First-principles data

According to PET-OMat-S (machine-learned potential), rhombohedral HfTi2Mo2N5 [R-3m, #166] has a formation energy of -1.13 eV per atom.
According to PET-OMat-S (machine-learned potential), orthorhombic MgCdHgS3 [C222_1, #20] has a bulk modulus of 52 GPa.
According to MGGAC, zinc aluminate spinel (applied [001]–[110] shear of +1.5%) has a mean electron effective mass of 0.38 electron masses.
At the HSE03 level, trigonal Mo2Re2S3Te5 [P3m1, #156] shows a calculated band gap of 0.00 eV.
In experiments on unstrained FeAl (Pm-3m), the ordered moment is 0 μB (for Fe). According to HSE06, B2 iron monoaluminide (applied [001]–[110] shear of +4.5%) (remark: doubtful: the cells may be in different spin or electronic states, so their differences needn't come from the stated change) has a density of states within about 0.2 eV of the Fermi level of 0.168 states/eV per atom, a spin polarisation near the Fermi level of -15.99 % and a largest spin moment on one atom of 1.047 μB.
According to r²SCAN, cubic MgCr5S8 [F-43m, #216] has a calculated band gap of 0.00 eV.
According to HSE06, monoclinic CsAgAu2Se2 [C2/m, #12] ((001)-plane biaxial strain: -1.6%) has a lattice constant a of 10.15 Å, a lattice constant b of 6.461 Å, a lattice constant c of 6.369 Å, a density of 6.327 g/cm³, a mean distance to the nearest neighbour of 2.680 Å and a shortest distance from Ag to its first shell of neighbours of 2.536 Å.
At the CHGNet 0.3.0 (machine-learned potential) level, monoclinic K2Cd2STeSe [Cm, #8] ((001)-plane biaxial strain: +0.75%) shows a volume of 33.7 Å³ per atom.
At the r²SCAN level, orthorhombic TiTaCu5Pt [Pmm2, #25] shows a density of 11.32 g/cm³, a mean distance to the nearest neighbour of 2.629 Å, a lattice constant a of 2.679 Å, a lattice constant b of 4.395 Å, a lattice constant c of 9.237 Å and a mean distance from the Cu site to its 12 nearest neighbours of 2.675 Å.
According to PET-OMat-S (machine-learned potential), tetragonal K2CaBr4 [I4/mmm, #139] has a volume of 38.9 Å³ per atom.
According to HSE06+D3, C14H20CuF12N2O2 [P2/c] has a calculated band gap of 3.77 eV.
According to r2SCAN+D3(BJ), trigonal TaWS2Te2 [P3m1, #156] ((0001)-plane biaxial strain: -3.6%) has a volume of 20.8 Å³ per atom.
At the PBEsol level, trigonal NaLiVF6 [P312, #149] shows a density of states within about 0.2 eV of the Fermi level of 0.839 states/eV per atom, a spin polarisation near the Fermi level of 100 % and a largest spin moment on one atom of 0.966 μB.
At the r²SCAN level, Ti4FeAu3 [P4/mmm] shows a density of 11.03 g/cm³, a mean distance to the nearest neighbour of 2.738 Å, a lattice constant a of 2.909 Å, a lattice constant c of 14.91 Å and a mean distance from the Fe site to its 8 nearest neighbours of 2.540 Å.
At the PBEsol level, Cu4CrTe3Se [Cm] shows a net magnetic moment of 0.22 μB per atom.
According to PET-MAD-S 1.6 (machine-learned potential), orthorhombic Ta2Pt3 [Cmcm, #63] has a bulk modulus of 193 GPa.
At the SCAN+rVV10 level, tetragonal Ru2Al3 [I4/mmm, #139] shows a calculated band gap of 0.00 eV.
At the PBEsol level, orthorhombic Ca3TiN3 [Cmcm, #63] shows a density of states within about 0.4 eV of the Fermi level of 0.219 states/eV per atom.
At the PBEsol+DMFT level, tetragonal Mg3NbAu4 [P4/mmm, #123] ((001)-plane biaxial strain: +1%) shows a largest lasting moment of a d shell in the paramagnet of 0.225 μB, a largest instantaneous moment of a d shell of 1.813 μB and a mass enhancement of the quasiparticles of 1.096.
At the r²SCAN level, Ca4Pd2Au [R-3m] shows a calculated band gap of 0.00 eV.
At the SOGGA level, orthorhombic Pt4PdNi [Cmmm, #65] (remark: doubtful: it includes the strain energy of another functional's geometry) shows a formation energy of 0.06 eV per atom.
At the HSE06 level, tetragonal Ti2CoN2 [I4/mmm, #139] (using the Hf2CoN2 cell parameters) (remark: doubtful) shows a net magnetic moment of 0.23 μB per atom.
According to PBEsol, rhombohedral Ca4As2HBr [R-3m, #166] (R-3m-type order, 20% pairs of dissimilar atoms) has a volume of 25.1 Å³ per atom.
When unstrained Zn0.5Mg0.5Ga2O4 (alloy, spinel, Fd-3m) is measured, the refractive index is 2.013 (single crystal, at 300 nm, ellipsometry). At the HSE06 level, orthorhombic MgZnGa4O8 [Amm2, #38] (using the MgZnAl4O8 cell parameters) shows an onset of strong absorption (10 per μm) of 6.631 eV, a reflectance at 589 nm of 8.995 %, a refractive index at 589 nm of 1.857, an extinction coefficient at 589 nm of 0.000, a refractive index at 193 nm of 2.149 and an extinction coefficient at 193 nm of 0.121.